First-principles data

compound  space group  system  expt.  functional  result
Au₄PbSnP₄ (gold lead tin phosphide)  Amm2  at p = 4 GPa  -  PBE  density of states at the Fermi level 0.343 states/eV per atom
TaZnB4  Pmmm  on the lattice of TaAlB4  -  PBE  density of states at the Fermi level 0.175 states/eV per atom; shear modulus (Hill average) 139.1 GPa; Young's modulus (Hill average) 356.0 GPa
rutile manganese dioxide  -  biaxially strained by -2.4% in the (001) plane  unstrained MnO2 (rutile, P42/mnm): ordered moment 2.34 μB (for Mn, neutron scattering)  PW91  density of states at the Fermi level 0.264 states/eV per atom; largest spin moment on one atom 2.354 μB
Mg₇La intermetallic  P4/mmm  -  -  r²SCAN  density of states at the Fermi level 0.492 states/eV per atom; shear modulus (Hill average) 25.59 GPa; Young's modulus (Hill average) 62.62 GPa; elastic constant C11 80.09 GPa; elastic constant C12 7.12 GPa; elastic constant C13 28.03 GPa
GaB₃As₄  P3m1  -  -  PBE+rVV10L  density of states at the Fermi level 0.115 states/eV per atom
hexagonal Ag2O  P-3m1  +1% uniaxial strain along [11-20]  -  PBEsol  density of states at the Fermi level 0.674 states/eV per atom; mean Fermi velocity 3.670 10⁵ m/s; energy relative to the unstrained cell 0.116 meV/atom; uniaxial stress, positive in tension 0.452 GPa
β-Zn₂BaAs₂  -  -  -  PBEsol  density of states at the Fermi level 0.041 states/eV per atom
Bi₂TiAlO₆ (bismuth titanium aluminum oxide)  P4/mmm  -  -  revTPSS  density of states at the Fermi level 0.297 states/eV per atom
Cu3Au-type SnPt₃  -  -  -  PBE  density of states at the Fermi level 0.319 states/eV per atom; mean Fermi velocity 2.866 10⁵ m/s
Pb₂HfNbO₆ (lead hafnium niobium oxide)  R3m  at p = 9 GPa  -  PBEsol  density of states at the Fermi level 0.387 states/eV per atom; enthalpy relative to the P4/mmm structure 5.05 meV/atom
CuW3  Fm-3m  -  -  LAK  density of states at the Fermi level 1.051 states/eV per atom
Cu7Zn  P2/m  -0.8% biaxial strain in the (001) plane  -  PBE+D3(BJ)  density of states at the Fermi level 0.297 states/eV per atom